Simulation summary

When TaNbCo4 intermetallic (space group #186) (spin-unpolarized) is calculated with DFT (PBEsol), the volume per atom is 12.2 Å³/atom.

We ran SCAN on CsRbAgBi (space group P21/m) and found that its volume per atom is 41.5 Å³/atom.

When Fe4Ni2GaPb intermetallic (space group #115) is calculated with SevenNet-l3i5 (machine-learned potential), the volume per atom is 13.0 Å³/atom.

When BaCaMnCoO5 (space group I4/mmm) (-1% uniaxial strain along [001]) is calculated with DFT (PBEsol) (remark: doubtful), the volume per atom is 11.7 Å³/atom.

We ran DFT (r2SCAN) on AcRuCoO6 (space group P-31c) and found that its volume per atom is 13.1 Å³/atom.

We ran DFT (r2SCAN) on Co3PtNi2 intermetallic (space group #156) and found that its volume per atom is 11.7 Å³/atom.

When Ba2O6SeZn (space group #225) is calculated with SevenNet-0 (machine-learned potential), the volume per atom is 13.3 Å³/atom.

We ran hybrid DFT (HSE06) on the barium iridium oxide Ba2IrO6 (space group #225) (biaxial ε∥ = +1.5%, (110) plane) and found that its volume per atom is 15.5 Å³/atom.

We ran DFT (r2SCAN) on InGa2 intermetallic (space group #139) and found that its volume per atom is 20.9 Å³/atom.

When Pt7AuSn intermetallic (space group #44) is calculated with SCAN+rVV10, the volume per atom is 15.4 Å³/atom.

We ran DFT (PBEsol) on Mg2Hg2SSe3 (space group R3m) (-0.75% uniaxial strain along [1-100]) and found that its volume per atom is 26.6 Å³/atom.

We ran DFT (PBEsol) on CHo2N2O2 (space group #164) (external pressure of 20 GPa) and found that its volume per atom is 12.0 Å³/atom.

We ran DFT (PBEsol) on Rb4Al5In intermetallic (space group #44) (biaxial ε∥ = +2%, (001) plane) and found that its volume per atom is 33.6 Å³/atom.

We ran PET-OMat-S (machine-learned potential) on Nb7Co6 intermetallic (space group #166) (ε_[11-20] = +0.5%, uniaxial) and found that its volume per atom is 14.5 Å³/atom.

When BiIn2Pd4SbZr4 (space group #82) (biaxial ε∥ = +0.5%, (001) plane) is calculated with PET-OMAD-S (machine-learned potential), the volume per atom is 21.3 Å³/atom.

When Ni3GeSe4 (space group Fmm2) is calculated with MACE-MPA-0 (machine-learned potential), the volume per atom is 19.8 Å³/atom.

When Au3Ag4Pd2In3 (space group P3m1) is calculated with SevenNet-l3i5 (machine-learned potential), the volume per atom is 18.9 Å³/atom.

We ran rev-vdW-DF2 on As2GeTe4 (space group #166) (ε_[11-20] = +1%, uniaxial) and found that its volume per atom is 27.9 Å³/atom.

As measured, C2H3N (Cmc21) has a volume of 10.74 Å³/atom (206 K, diffraction). When beta-acetonitrile (methyl cyanide) is calculated with PET-OMat-S+D3(BJ) (machine-learned potential), the volume per atom is 9.7 Å³/atom.

When ReCl6 (space group P-31m) is calculated with r²SCAN+rVV10, the volume per atom is 23.6 Å³/atom.

When TaCdCu intermetallic (space group #129) is calculated with PET-OMat-S (machine-learned potential), the volume per atom is 17.1 Å³/atom.

We ran Stillinger-Weber (force field) on CdZnSSe (space group P63mc) and found that its volume per atom is 23.8 Å³/atom.

We ran DFT (PBEsol) on TiVWCo9 intermetallic (space group #160) (biaxial ε∥ = -1.2%, (11-20) plane) and found that its volume per atom is 10.7 Å³/atom.

When the cobalt platinum nickel silicide CoPt4Ni3Si4 (space group #6) is calculated with DFT (r2SCAN), the volume per atom is 12.7 Å³/atom.

We ran rigid-ion Morse (force field) on Sr2ZrTiO6 (space group Fm-3m) and found that its volume per atom is 13.1 Å³/atom.

We ran DFT (r2SCAN) on Ni4Al (space group I4/m) and found that its volume per atom is 10.9 Å³/atom.

We ran r²SCAN+D3(BJ) on Pt2S2Se4Ti (space group #156) (external pressure of 0.5 GPa) and found that its volume per atom is 20.4 Å³/atom.

When the calcium palladium phosphide CaPdP (space group #194) is calculated with DFT (PBEsol), the volume per atom is 19.4 Å³/atom.

When C3F6 (space group #2) is calculated with rVV10, the volume per atom is 12.3 Å³/atom.

Measurements on C4H4GaI3N2 (P-1) find a volume of 19.56 Å³/atom (123 K, diffraction). We ran PET-MAD-S 1.6+D3(BJ) (machine-learned potential) on C4H4GaI3N2 (space group #2) and found that its volume per atom is 19.4 Å³/atom.

We ran DFT (PBEsol) on Sc4RuNi2Zn intermetallic (space group #166) and found that its volume per atom is 16.1 Å³/atom.

We ran DFT (r2SCAN) on BeHg3S2Te2 (space group #160) and found that its volume per atom is 27.3 Å³/atom.